Computed values

Compound & Symmetry & Case & Functional & Remark & Result & expt. \\
\hline
NbNaO3 & R3m, #160 & - & GW (G0W0 from PBE) & - & calculated smallest valence-to-conduction band gap at the same k-point 5.020 eV & NbNaO3 (Pbcm): smallest direct gap = 4.45 eV (295 K, spectroscopic ellipsometry) \\
NbTiSi2 & Fm-3m, #225 & - & DFT-PBEsol & - & calculated energy band gap 0.00 eV & - \\
Zn2SrN2 & P2/m, #10 & -0.8% [100] uniaxial strain & DFT-r2SCAN & - & lattice parameter along the a axis 4.041 Å; b-axis lattice constant 3.404 Å; c-axis lattice parameter 5.620 Å; density 5.529 g/cm3; average distance from each atom to its closest neighbor 2.092 Å; shortest Sr–X distance (X in the first shell) 2.642 Å & - \\
AuCuO2 & P-3m1, #164 & - & MACE-MPA-0 (machine-learned potential) & - & enthalpy of formation -0.17 eV/atom & - \\
NiPtIr2Si4 & Pm, #6 & - & DFT-PBE & - & average distance from the Ir site to its first coordination shell 2.564 Å & - \\
4H-SiC & P63mc & +0.5% biaxial strain in the (0001) plane & DFT-PBE & - & atomic volume 10.6 Å^3/atom & unstrained SiC (24-layer polytype, R3m): volume = 10.37 Å³/atom (diffraction) \\
NiAuF4 & Cmmm, #65 & - & PBE+U & - & calculated E_g sampled on the k-grid (possibly larger than the full-zone gap, set to 0 when less than 0.1 eV) 0.00 eV & - \\
BaSrRu2O6 & Imm2 & - & PW91 & doubtful: it includes the strain energy of another functional's geometry & enthalpy of formation -1.85 eV/atom & - \\
AuNaSe & P63/mmc, #194 & - & DFT-PBEsol & doubtful: the cell is unstable against strain in DFT & elastic tensor component C11 67.99 GPa; elastic tensor component C12 134.1 GPa; elastic tensor component C13 14.76 GPa; elastic tensor component C33 30.68 GPa; elastic tensor component C44 8.06 GPa & - \\
Sn4ZnPdY2 & P4/mmm, #123 & - & DFT-PBEsol & - & density 7.857 g/cm3; average distance from each atom to its closest neighbor 3.093 Å; lattice parameter along the a axis 4.490 Å; c-axis lattice parameter 8.644 Å; mean distance d_avg of the 12 nearest atoms from the Zn site 3.167 Å & - \\
TiTaSi4 & P21/m & -0.5% biaxial strain in the (001) plane & DFT (LDA) & - & atomic volume 14.0 Å^3/atom & - \\
ThZn4C4 & I4/m & on the lattice of ThAl4C4 & PET-OMat-S (machine-learned potential) & - & elastic tensor component C11 178.2 GPa; elastic tensor component C12 122.9 GPa; elastic tensor component C13 114.6 GPa; elastic tensor component C33 255.2 GPa; elastic tensor component C44 26.93 GPa & - \\
Ru3NbO8 & Cmmm, #65 & +2% biaxial strain parallel to (100) & DFT-PBE & - & calculated energy band gap 0.00 eV & - \\
TiAl2BaO6 & R32, #155 & - & DFT-PBEsol & - & enthalpy of formation -2.79 eV/atom & - \\
Sr2HfZrO6 & P4/mmm & - & DFT-PBEsol & - & conduction-band effective mass 0.49 mₑ & - \\
WMnBi3O9 & P21, #4 & - & PBE+U & - & atomic volume 14.0 Å^3/atom & - \\
FeNi & Pm-3m, #221 & - & WC & - & atomic volume 11.2 Å^3/atom & FeNi (P4/mmm): volume = 11.49 Å³/atom (diffraction) \\
γ-Zn3P2O8 & P21/c & - & DFT-PBEsol & - & lattice parameter along the a axis 5.050 Å; b-axis lattice constant 8.419 Å; c-axis lattice parameter 8.695 Å; density 3.998 g/cm3; average distance from each atom to its closest neighbor 1.648 Å; conventional-cell β 119.8 deg & Zn3P2O8 (monoclinic): density = 4 g/cm³ (288 K) \\
NbTi4C2N3 & R3m, #160 & - & DFT-PBEsol & - & atomic volume 9.8 Å^3/atom & - \\
Cr2Rb2O7 & C2/c, #15 & under uniaxial strain of +3% in the [010] direction, other dimensions fixed & PW91 & - & calculated energy band gap 2.78 eV & - \\
SrBaOTe & P4/mmm, #123 & - & MS2 & doubtful: it includes the strain energy of another functional's geometry & enthalpy of formation -1.75 eV/atom & - \\
CsCl-type LiPd & Pm-3m, #221 & +2% biaxial strain parallel to (001) & DFT (LDA) & without LO-TO splitting & highest optical phonon frequency at Γ 402 cm^-1 & - \\
CdMnSb2S2 & Pm, #6 & - & DFT (LDA) & - & atomic volume 20.3 Å^3/atom & - \\
Sb3InSe2Te4 & - & nanosheet & DFT-PBE & - & directionally averaged hole effective mass (harmonic mean) 0.544 mₑ & - \\
Co2FeMn & P4mm, #99 & - & PET-OMat-S (machine-learned potential) & - & atomic volume 10.4 Å^3/atom & - \\
Ag2NiCr3O8 & R-3m & - & PBE+U & - & atomic volume 11.8 Å^3/atom & - \\
Fe6MgO8 & Fm-3m, #225 & - & DFT-r2SCAN & - & magnetic moment per atom 1.47 μB/atom & - \\
Al3Ga3N4As2 & Pmm2, #25 & +2% [010] uniaxial strain & DFT (LDA) & - & DOS near E_F (about ±0.4 eV) 0.110 states/eV per atom & - \\
Sc2La2Si3 & P-6m2, #187 & - & DFT-PBE & - & atomic volume 29.2 Å^3/atom & - \\
Al3InPAs3 & Pm, #6 & -1.6% [001] uniaxial strain & DFT-PBEsol & - & lattice parameter along the a axis 6.650 Å; b-axis lattice constant 4.063 Å; c-axis lattice parameter 6.886 Å; density 4.030 g/cm3; average distance from each atom to its closest neighbor 2.438 Å; shortest Al–X distance (X in the first shell) 2.395 Å & - \\
In3PdEuMg & P21/m, #11 & - & PBE+U & - & atomic volume 24.8 Å^3/atom & - \\
TaNb3C4 & C2/m & at 3 GPa & PW91 & - & DOS near E_F (about ±0.2 eV) 0.362 states/eV per atom & - \\